First-principles data

| crystal | space group | system | theory | remark | result | measured |
|---|---|---|---|---|---|---|
| CuBaBSe3 | C2/m, #12 | - | hybrid DFT (HSE06) | doubtful: it includes the strain energy of another functional's geometry | heat of formation -0.9 eV atom⁻¹ | - |
| Al3Ni2Ru3Ti2 | C2/m, #12 | (110) surface plane, film 8.0 angstroms in thickness | DFT (PBEsol) | - | surface energy γ 2.5 J/m2 | - |
| ZnCdMg2Te4 | R3m, #160 | (11-20) surface plane, film 6.7 angstroms in thickness | optB88-vdW | - | E_vac − E_CBM 3.5 eV | - |
| MoVTaC2 | R3m, #160 | (11-20) surface plane, film 9.1 angstroms in thickness | r2SCAN+SOC | - | workfunction 3.9 eV | - |
| GaAlCa2As2O2 | Cm, #8 | - | MACE-MPA-0+D3(BJ) (machine-learned potential) | - | Voigt–Reuss–Hill shear modulus 37.91 GPa; Young's modulus (Voigt–Reuss–Hill average) 96.93 GPa; maximum phonon frequency at Γ (simulation cell) 707.0 cm⁻¹; energy relative to the composition-weighted average of CaAlAsO and CaGaAsO in their P63mc forms 4.407 meV per atom; Hill-averaged Poisson ratio 0.278; isotropic aggregate VP 5.522 km s⁻¹ | - |
| BiIn2Au2Sb | P-4m2, #115 | neutral vacant In site (Va_In) (site 1 of 2), 24 atoms per supercell, pure elements as reference | SCAN+rVV10 | - | formation energy 1.1 eV | - |
| Al2Fe3Si3 | P-1, #2 | Sn-on-Si substitution (Sn_Si) (11-fold site), 16.7% Sn-doped | hybrid DFT (HSE06) | - | calculated largest Eg near the Fermi energy 0.830 eV; calculated energy of the lowest unoccupied state relative to the highest occupied state 0.830 eV | undoped Al2Fe3Si3 (P-1): band gap 0.18 eV (polycrystal, Arrhenius plot of resistivity) |
| Sn3Mg6Ba2 | P-62m, #189 | - | SevenNet-l3i5 (machine-learned potential) | - | heat of formation -0.4 eV atom⁻¹ | - |
| La2Sc | - | (110) film, about 10 Å thick | hybrid DFT (HSE06) | - | average DOS within approximately ±0.2 eV of the Fermi level 1.180 states/eV per atom | - |
| Ag5Pt3 | P4/mmm, #123 | neutral vacant Pt site (Va_Pt) (next to 4 Ag and 8 Pt), 32-site supercell | DFT (LDA) | - | average DOS within approximately ±0.4 eV of the Fermi level 0.700 states/eV per atom | - |
| Ta3B2 | P4/mbm, #127 | Ca-on-Ta substitution (Ca_Ta) (12-fold site), sublattice concentration 1/18 | DFT (r2SCAN) | - | energy of substitution 4.6 eV | - |
| MoW2TaP4 | P-6m2, #187 | - | hybrid DFT (HSE06) | - | calculated energy gap 0.0 eV | - |
| InPdTi2 | P4/mmm, #123 | Ag-on-Pd substitution (Ag_Pd), sublattice concentration 1/8 | HSE12s | - | average DOS within approximately ±0.4 eV of the Fermi level 0.881 states/eV per atom | - |
| Pt9ZnIn2 | P4/mmm | neutral Pt-on-In antisite, 24-atom cell, from the pure elements | PET-OMAD-S (machine-learned potential) | - | formation energy 1.6 eV | - |
| Cu3La3Mg3As5P | P31m, #157 | - | PET-MAD-S 1.6 (machine-learned potential) | - | volume 22 Å³ per atom | - |
| MoRu2Ni | Imm2 | (100) surface, 6.8 Å film | DFT (PBEsol) | - | surface energy γ 3.1 J/m2 | - |
| IrZrAs | P31m, #157 | neutral vacant As site (Va_As) (next to 3 Ir and 6 Zr), 27 atoms per supercell, pure elements as reference | PBEsol+SOC | - | formation energy 2.7 eV | - |
| MgGeP2 | P-4m2 | neutral Mg vacancy, 32-atom cell, from the pure elements | SCAN | doubtful: it includes the strain energy of another functional's geometry | formation energy 3.5 eV | - |
| Zn4CdS5 | Imm2, #44 | (010) surface plane, film 9.6 angstroms in thickness | DFT (PBEsol) | - | surface energy γ 0.5 J/m2 | - |
| SnTaSSe3 | - | Bi-on-Se substitution (Bi_Se) (next to 1 Sn and 2 Ta) in a sheet, 4.17% Bi-doped | DFT (PBEsol) | doubtful | workfunction 5.2 eV | - |
| AuI | Cmcm, #63 | S-on-I substitution (S_I), sublattice concentration 1/16 | PBEsol+D3(BJ) | doubtful: it includes the strain energy of another functional's geometry | energy of substitution 1.1 eV | - |
| AgAu2Pd4 | P1, #1 | neutral interstitial H atom (H_i), 28-site supercell | DFT (r2SCAN) | - | largest host-atom relaxation distance 0.083 Å | - |
| Al4Ti8CN3 | P-3m1, #164 | - | DFT (LDA) | - | average DOS within approximately ±0.4 eV of the Fermi level 0.440 states/eV per atom | - |
| BiSc4Te2S | Pmmm, #47 | - | DFT (PBEsol) | - | volume 23 Å³ per atom | - |